Calculated properties

formula; space group; functional; remark; maximum zone-center phonon frequency (no LO-TO splitting) [cm⁻¹]; experiment
AgGaTe2; I-42d; r2SCAN+rVV10, harmonic; without LO-TO splitting; 205; -
pyrochlore neodymium zirconate; -; PBEsol, harmonic, on the crystal relaxed again in that; without LO-TO splitting; 742; -
Ti2AlC MAX phase; -; PET-OMAD, harmonic, on a structure that the potential relaxed and DFT didn't; without LO-TO splitting; 660; -
β-triniobium octabromide; -; DFT (PBEsol); without LO-TO splitting; 310; highest zone-centre phonon 310 cm⁻¹ (300 K, polarized Raman scattering)
rock-salt CrN; Fm-3m; SCAN; without LO-TO splitting; 418; CrN (Fm-3m): highest zone-centre phonon 403 cm⁻¹ (film, 300 K, far-infrared ellipsometry)
hcp zinc; P63/mmc, No. 194; AM05; without LO-TO splitting; 148; highest zone-centre phonon 4.57 THz, or 152 cm⁻¹ (hcp, 80 K, Γ3+ mode)
Ta4AlC3 MAX phase; -; PBE+D3; without LO-TO splitting; 727; highest zone-centre phonon 685 cm⁻¹ (α, highest Raman-active mode, E1g, Raman spectroscopy)
cubic perovskite barium zirconate; -; PBEsol, harmonic, on the crystal relaxed again in that; without LO-TO splitting; 502; highest zone-centre phonon 516 cm⁻¹ (cubic perovskite, single crystal, infrared reflectivity with Kramers-Kronig analysis)
m-gallium telluride; -; rVV10; without LO-TO splitting; 261; highest zone-centre phonon 284 cm⁻¹ (Raman scattering)
CdSiP2; I-42d; PET-MAD, harmonic, on a structure that the potential relaxed and DFT didn't; without LO-TO splitting; 472; -
1T-vanadium diselenide; P-3m1, No. 164; PBE+U; without LO-TO splitting; 283; -
halite (sodium chloride); -; r2SCAN-L; without LO-TO splitting; 177; NaCl (Fm-3m): highest zone-centre phonon 164 cm⁻¹ (film, far-infrared transmission)
EuPd2Si2; I4/mmm, No. 139; PBE+D3; without LO-TO splitting; 388; highest zone-centre phonon 339 cm⁻¹ (tetragonal ThCr2Si2-type, single crystal, 300 K, Raman scattering)
tetragonal bismuth oxybromide; -; PBE+D3; without LO-TO splitting; 451; -
rock-salt sodium iodide; -; AM05; without LO-TO splitting; 103; NaI (Fm-3m): highest zone-centre phonon 115 cm⁻¹ (film, far-infrared transmission)
B3 aluminum arsenide; -; RPBE; without LO-TO splitting; 340; highest zone-centre phonon 363 cm⁻¹ (zinc blende, Raman)